Computed values

| Compound | Symmetry | Theory | Result | expt. |
|---|---|---|---|---|
| CdZrO3 | R-3, no. 148 | HSE06 hybrid DFT | theoretical least direct gap 5.03 eV | - |
| K4Au2O | I4/mmm, no. 139 | r2SCAN meta-GGA | theoretical least direct gap 0.94 eV | - |
| TiOF2 | P4mm, no. 99 | HSE06 hybrid DFT | theoretical least direct gap 4.95 eV | - |
| Y2Se3 | Pnma, no. 62 | HSE06 hybrid DFT | theoretical least direct gap 1.05 eV | - |
| ordered CuPSe0.5S0.5 | Cc, no. 9 | HSE06 hybrid DFT | theoretical least direct gap 1.74 eV | - |
| Ba2CdSi2O7 | P-421m, no. 113 | r2SCAN meta-GGA | theoretical least direct gap 4.31 eV | - |
| PtSiS | Pca21, no. 29 | r2SCAN meta-GGA | theoretical least direct gap 1.92 eV | - |
| Ba3GeSeS4 | R3m, no. 160 | HSE06 hybrid DFT | theoretical least direct gap 3.22 eV | - |
| Cs2AgCuI4 | P-4m2 | HSE06 hybrid DFT | theoretical least direct gap 3.30 eV | - |
| LuTaO4 | I41/amd, no. 141 | r2SCAN meta-GGA | theoretical least direct gap 4.89 eV | - |
| Rb2ZnTiO4 | I-4 | HSE06 hybrid DFT | theoretical least direct gap 5.50 eV | - |
| BaTeO3 | P21/m, no. 11 | HSE06 hybrid DFT | theoretical least direct gap 3.88 eV; density 5.51 g/cm³; energy above competing phases -30 meV/atom | smallest direct gap 3.8 eV (powder, diffuse reflectance) |